Computed values

- cubic perovskite PbSnO3 (Pm-3m): r²SCAN calculated smallest direct gap 3.386 eV [measured: PbSnO3 (Fd-3m): band gap = 2.8 eV (powder, UV-vis diffuse reflectance)]
- PbSnHfTiO6 (F-43m): GGA-PBE calculated smallest direct gap 2.119 eV
- SnGeSi2O8 (C2), (010)-plane biaxial strain: +2%: PBE0@PBE calculated smallest direct gap 6.122 eV
- α-Al2O3 (R-3c): GGA-PBE calculated smallest direct gap 6.134 eV [measured: band gap = 8.7 eV (hR10, ceramic, >99% purity)]
- Bi2Se3, two-dimensional (2D) nanosheet, under an in-plane biaxial strain of +3%: GGA-PBE calculated smallest direct gap 1.080 eV
- Li4BaN2 (I41/amd): LDA calculated smallest direct gap 1.067 eV
- B1 AlN, (001)-plane biaxial strain: -2%: GGA-PBEsol calculated smallest direct gap 5.913 eV [measured: AlN (F-43m): smallest direct gap = 5.93 eV (film, spectroscopic ellipsometry)]
- BaBrI (F-43m), at 4 GPa: HSE calculated smallest direct gap 5.134 eV [measured: BaBrI (Pnma) at ambient pressure: optical gap = 5.35 eV (exciton peak in VUV luminescence excitation spectrum)]
- Li2CO3 (C2/m): HSE06@PBE calculated smallest direct gap 6.643 eV [measured: Li2CO3 (C2/c): optical gap = 7.5 eV (roughly, between 7.1 and 7.6 eV by the onset's assumed shape, at 295 K, by reflection electron energy loss spectroscopy)]
- InGaPAs (P3m1): HSE calculated smallest direct gap 0.309 eV
- CuAu-type CuInSe2: HSE calculated smallest direct gap 0.577 eV [measured: CuInSe2 (chalcopyrite, I-42d): band gap = 1.04 eV]
- In2BN3 (P63mc): HSE06@PBE calculated smallest direct gap 1.384 eV